First-principles data

Formula; Space group; Case; Method; Remark; Result; experimental value
Bi2Se3; -; sheet; GGA-PBEsol; -; E_vac − E_VBM 5.9 eV; -
YLuAl2O6; P-3m1; -; GGA-PBEsol; -; "lowest optical phonon frequency at Γ (imaginary shown as negative) 94.30 cm^-1; ε_∞ (isotropic average) 3.873; direction-averaged n(0) 1.968; n_e − n_o -0.050"; -
MnBi2Se2Te2; R3m; -2% isotropic strain within the (0001) plane; DFT-LDA; -; total magnetic moment per atom 0.7 μB per atom; -
VAg3; Pm-3m; -; GGA-PBE; -; formation enthalpy 0.3 eV per atom; -
VSnS4; Cmmm; -; GGA-PBE; -; total magnetic moment per atom 0.2 μB per atom; -
matlockite (PbFCl); P4/nmm; at 4 GPa; SCAN; doubtful; orientationally averaged effective hole mass (harmonic average) 0.882 m_e; -
GaInN2; P-4m2; -; WC; -; theoretical smallest direct gap 0.314 eV; In0.5Ga0.5N (alloy, wurtzite, P63mc): band gap 1.75 eV (film, 295 K, optical absorption)
CuAu-ordered GaAlAs2; P-4m2; -; PET-OMAD-S (machine-learned potential); -; atomic volume 23 Å³ per atom; -
LiLaBi2O7; I-4m2; -; DFT-LDA; doubtful; density of states within about 0.4 eV of the Fermi energy 0.115 states/eV per atom; -
Cs3BiSbBr9; P3m1; [1-100] axis strained uniaxially by -2.4%; GGA-PBE; -; "a-axis length 8.055 Å; unit-cell edge length c 10.08 Å; density 4.182 g cm⁻³; average nearest-neighbor distance 3.056 Å; shortest Bi nearest-neighbour distance 2.774 Å; longest Bi bond length in the first coordination shell 2.998 Å"; -
RuRh; P2/m; +1.5% isotropic strain within the (010) plane; rev-vdW-DF2; -; total DOS at the Fermi energy 1.155 states/eV per atom; -
BaCaRu2O6; Imm2; -; MACE-MPA-0 (machine-learned potential); without LO-TO splitting; highest optical phonon frequency at Γ 570 cm^-1; -